Calculated properties

r2SCAN+rVV10 run on GaH2(BH4) (space group C2/c) finished: ratio of bulk to shear moduli (K/G) = 1.65, longitudinal acoustic velocity = 3.12 km/s, transverse sound velocity = 1.80 km/s, mean sound speed = 2.00 km/s, T_Debye = 279 K, κL,min = 0.82 W/m-K
r²SCAN run on Pd2SnSi (space group Pmn21) (remark: metallic, and in good metals electrons carry most of the heat) finished: ratio of bulk to shear moduli (K/G) = 2.59, longitudinal acoustic velocity = 4.77 km/s, transverse sound velocity = 2.41 km/s, mean sound speed = 2.70 km/s, T_Debye = 313 K, κL,min = 0.81 W/m-K
r²SCAN run on Hg2GeO4 (space group Fddd) finished: ratio of bulk to shear moduli (K/G) = 3.22, longitudinal acoustic velocity = 3.36 km/s, transverse sound velocity = 1.57 km/s, mean sound speed = 1.77 km/s, T_Debye = 215 K, κL,min = 0.60 W/m-K
r2SCAN+rVV10 run on Ge3TeSe2 (space group P3m1) finished: ratio of bulk to shear moduli (K/G) = 1.46, longitudinal acoustic velocity = 3.65 km/s, transverse sound velocity = 2.18 km/s, mean sound speed = 2.41 km/s, T_Debye = 248 K, κL,min = 0.53 W/m-K
r²SCAN run on Ba3SrO4 (space group Cmmm) finished: ratio of bulk to shear moduli (K/G) = 1.93, longitudinal acoustic velocity = 4.82 km/s, transverse sound velocity = 2.67 km/s, mean sound speed = 2.97 km/s, T_Debye = 324 K, κL,min = 0.76 W/m-K
r²SCAN run on Pd4Pt4Ga (space group I4/mmm) (remark: metallic, and in good metals electrons carry most of the heat) finished: ratio of bulk to shear moduli (K/G) = 3.87, longitudinal acoustic velocity = 4.34 km/s, transverse sound velocity = 1.90 km/s, mean sound speed = 2.15 km/s, T_Debye = 260 K, κL,min = 0.75 W/m-K
r²SCAN run on Pd(SeO3)2 (space group P21/c) finished: ratio of bulk to shear moduli (K/G) = 1.65, longitudinal acoustic velocity = 3.94 km/s, transverse sound velocity = 2.28 km/s, mean sound speed = 2.53 km/s, T_Debye = 309 K, κL,min = 0.80 W/m-K
r²SCAN run on SrMn2Ge2 (space group I4/mmm) (remark: metallic, and in good metals electrons carry most of the heat) finished: ratio of bulk to shear moduli (K/G) = 1.25, longitudinal acoustic velocity = 4.82 km/s, transverse sound velocity = 3.00 km/s, mean sound speed = 3.31 km/s, T_Debye = 361 K, κL,min = 0.81 W/m-K [measured: Debye temperature = 346 K (polycrystal, calorimetric, linear Cp/T vs T^2 fit below 4 K)]
r2SCAN+U run on VSbO2 (space group C2/m) (remark: metallic, and in good metals electrons carry most of the heat) finished: ratio of bulk to shear moduli (K/G) = 2.58, longitudinal acoustic velocity = 5.90 km/s, transverse sound velocity = 2.98 km/s, mean sound speed = 3.34 km/s, T_Debye = 415 K, κL,min = 1.1 W/m-K
r²SCAN run on CaY2S4 (space group Pnma) finished: ratio of bulk to shear moduli (K/G) = 2.04, longitudinal acoustic velocity = 5.64 km/s, transverse sound velocity = 3.07 km/s, mean sound speed = 3.42 km/s, T_Debye = 355 K, κL,min = 0.79 W/m-K
r2SCAN+rVV10 run on C6H7BrO4 (space group P21) finished: ratio of bulk to shear moduli (K/G) = 1.69, longitudinal acoustic velocity = 3.05 km/s, transverse sound velocity = 1.76 km/s, mean sound speed = 1.95 km/s, T_Debye = 268 K, κL,min = 0.78 W/m-K
r2SCAN+U+rVV10 run on CrXeF6 (space group P21/c) finished: ratio of bulk to shear moduli (K/G) = 2.01, longitudinal acoustic velocity = 2.77 km/s, transverse sound velocity = 1.51 km/s, mean sound speed = 1.69 km/s, T_Debye = 198 K, κL,min = 0.50 W/m-K
r2SCAN+U run on BiCr2SbO8 (space group Cmmm) finished: ratio of bulk to shear moduli (K/G) = 1.96, longitudinal acoustic velocity = 7.08 km/s, transverse sound velocity = 3.90 km/s, mean sound speed = 4.35 km/s, T_Debye = 577 K, κL,min = 1.6 W/m-K
r²SCAN run on V2CrCo3Ga2 (space group Pn-3m) (remark: metallic, and in good metals electrons carry most of the heat) finished: ratio of bulk to shear moduli (K/G) = 1.77, longitudinal acoustic velocity = 6.43 km/s, transverse sound velocity = 3.65 km/s, mean sound speed = 4.06 km/s, T_Debye = 529 K, κL,min = 1.5 W/m-K
r2SCAN+U run on Y5Mo2O12 (space group Pmn21) finished: ratio of bulk to shear moduli (K/G) = 2.26, longitudinal acoustic velocity = 6.85 km/s, transverse sound velocity = 3.61 km/s, mean sound speed = 4.04 km/s, T_Debye = 508 K, κL,min = 1.4 W/m-K
r²SCAN run on Er2Ni12As7 (space group P-6) (remark: metallic, and in good metals electrons carry most of the heat) finished: ratio of bulk to shear moduli (K/G) = 3.08, longitudinal acoustic velocity = 5.03 km/s, transverse sound velocity = 2.39 km/s, mean sound speed = 2.69 km/s, T_Debye = 337 K, κL,min = 0.97 W/m-K
r²SCAN run on Ca2GeP2 (space group P21/c) finished: ratio of bulk to shear moduli (K/G) = 1.60, longitudinal acoustic velocity = 5.48 km/s, transverse sound velocity = 3.20 km/s, mean sound speed = 3.55 km/s, T_Debye = 373 K, κL,min = 0.82 W/m-K
r²SCAN run on Sc3Pt4In (space group R-3m) (remark: metallic, and in good metals electrons carry most of the heat) finished: ratio of bulk to shear moduli (K/G) = 4.29, longitudinal acoustic velocity = 3.98 km/s, transverse sound velocity = 1.68 km/s, mean sound speed = 1.90 km/s, T_Debye = 217 K, κL,min = 0.60 W/m-K
r²SCAN run on CaPt2Al2 (space group P4/nmm) (remark: metallic, and in good metals electrons carry most of the heat) finished: ratio of bulk to shear moduli (K/G) = 3.79, longitudinal acoustic velocity = 4.29 km/s, transverse sound velocity = 1.89 km/s, mean sound speed = 2.14 km/s, T_Debye = 241 K, κL,min = 0.64 W/m-K
r²SCAN run on Ca2Ni2Ga (space group Immm) (remark: metallic, and in good metals electrons carry most of the heat) finished: ratio of bulk to shear moduli (K/G) = 1.89, longitudinal acoustic velocity = 4.69 km/s, transverse sound velocity = 2.61 km/s, mean sound speed = 2.91 km/s, T_Debye = 323 K, κL,min = 0.77 W/m-K
r2SCAN+U+rVV10 run on Ca2FeO3Br (space group P4/nmm) finished: ratio of bulk to shear moduli (K/G) = 1.49, longitudinal acoustic velocity = 5.13 km/s, transverse sound velocity = 3.05 km/s, mean sound speed = 3.38 km/s, T_Debye = 405 K, κL,min = 1.0 W/m-K
r²SCAN run on MnAg7 (space group Fm-3m) (remark: metallic, and in good metals electrons carry most of the heat) finished: ratio of bulk to shear moduli (K/G) = 3.38, longitudinal acoustic velocity = 3.79 km/s, transverse sound velocity = 1.75 km/s, mean sound speed = 1.97 km/s, T_Debye = 227 K, κL,min = 0.61 W/m-K
r²SCAN run on Ba2NiRuGa6 (space group R-3m) (remark: metallic, and in good metals electrons carry most of the heat) finished: ratio of bulk to shear moduli (K/G) = 1.94, longitudinal acoustic velocity = 4.40 km/s, transverse sound velocity = 2.43 km/s, mean sound speed = 2.71 km/s, T_Debye = 291 K, κL,min = 0.67 W/m-K
r2SCAN+U run on Mg2CrO4 (space group C2/c) finished: ratio of bulk to shear moduli (K/G) = 2.14, longitudinal acoustic velocity = 8.41 km/s, transverse sound velocity = 4.52 km/s, mean sound speed = 5.04 km/s, T_Debye = 689 K, κL,min = 2.0 W/m-K